Calculated properties

We ran r2SCAN on the (001) face of Au-Ga compound AuGa (Pnma, No. 62) (6.3 Å thick layer) and found that its calculated energy gap is 0.00 eV. In experiments on bulk AuGa (Pnma), the band gap is 0 eV (a metal, no gap). We ran PBEsol on a neutral Zr vacancy in ZrN (P63/mmc) (36-atom cell) and found that its density of electronic states g(E) within roughly 0.4 eV on either side of the Fermi level is 0.276 states/eV per atom. We ran PBE on the (110) surface of anatase-type ZrO2 (I41/amd) (4.2 Å film) and found that its electron affinity (EA) is 2.36 eV. When ZrO2 (phase not stated) is measured, the electron affinity is 2.4 eV. We ran PBEsol on the (010) face of GeSi2C2Sn (Cm, No. 8) (6.9 Å thick layer) and found that its E_surf is 1.33 J m-2. When Tl4Ga4Se2TeS5 (Pm, No. 6) is calculated with PET-OMAD-S (machine-learned potential), the highest Γ-point phonon frequency of the simulation cell is 349.0 cm^-1. We ran r2SCAN+D3(BJ) on a substitutional As impurity at the Se site (site 1 of 3) in TiSnSSe3 (Pm, No. 6) (16.7% As doping) and found that its density of electronic states g(E) within roughly 0.4 eV on either side of the Fermi level is 0.269 states/eV per atom. When the (110) face of titanium tantalum oxide (TiTaO4) (I41md, No. 109) (7.1 Å thick layer) is calculated with PBE, the magnetic moment is 0.03 μB per atom. When TiSi (Cmmm) is calculated with revPBE, the density of electronic states g(E) within roughly 0.2 eV on either side of the Fermi level is 0.549 states/eV per atom.